{"formula": "potassium triselenide", "sg": "Cmc2_1, No. 36", "xc": "r²SCAN", "remark": "without LO-TO splitting", "highest optical phonon frequency at Γ [cm^-1]": 250}
{"formula": "TiGeO4", "sg": "P-421m", "xc": "GGA-PBEsol", "remark": "without LO-TO splitting", "highest optical phonon frequency at Γ [cm^-1]": 799}
{"formula": "cadmium telluride", "xc": "GGA-PBE", "remark": "without LO-TO splitting", "highest optical phonon frequency at Γ [cm^-1]": 131, "expt.": "highest zone-centre phonon = 141 cm⁻¹ (Raman scattering)"}
{"formula": "RuTiCa2O6", "sg": "I4/m, No. 87", "xc": "SevenNet-0 (machine-learned potential)", "remark": "without LO-TO splitting", "highest optical phonon frequency at Γ [cm^-1]": 739}
{"formula": "gray antimony (Sb)", "case": "-0.75% uniaxial strain along [0001]", "xc": "PET-OMat-S (machine-learned potential)", "remark": "without LO-TO splitting", "highest optical phonon frequency at Γ [cm^-1]": 148, "expt.": "unstrained Sb (rhombohedral beta-antimony, R-3m): highest zone-centre phonon = 150.1 cm⁻¹ (Raman microscopy)"}
{"formula": "indium(I) oxide", "sg": "Pn-3m, No. 224", "xc": "SevenNet-l3i5 (machine-learned potential)", "remark": "without LO-TO splitting", "highest optical phonon frequency at Γ [cm^-1]": 232}
{"formula": "rock-salt InN", "sg": "Fm-3m", "case": "on the lattice of ZrN", "xc": "SevenNet-l3i5 (machine-learned potential)", "remark": "without LO-TO splitting", "highest optical phonon frequency at Γ [cm^-1]": 329, "expt.": "InN (F-43m): highest zone-centre phonon = 457 cm⁻¹ (film, Raman scattering)"}
{"formula": "ordered Zn0.5Hg0.5S", "sg": "P-4m2, No. 115", "xc": "GGA-PBE", "remark": "without LO-TO splitting", "highest optical phonon frequency at Γ [cm^-1]": 292}